hexagonal Ca5P3H (space group P63/mcm, No. 193), neutral calcium vacancy (14-fold site), 36-atom cell, from the pure elements by r2SCAN+D3(BJ) → ΔEf 3.86 eV
tetragonal CoCeGeH (space group P4/nmm, No. 129) by r2SCAN meta-GGA → atomic volume 14.7 Å³ per atom [experiment: volume 15.78 Å³/atom (diffraction)]
monoclinic AgInZrTe3 (silver indium zirconium telluride) (space group P21/m, No. 11), (010) facet, 8.2 Å film by HISS (remark: doubtful: it includes the strain energy of another functional's geometry) → surface energy γ 0.32 J/m^2
B2 AlIr (space group Pm-3m, No. 221), manganese at the iridium position, 1 in 16 by r2SCAN meta-GGA → ΔE_sub 1.11 eV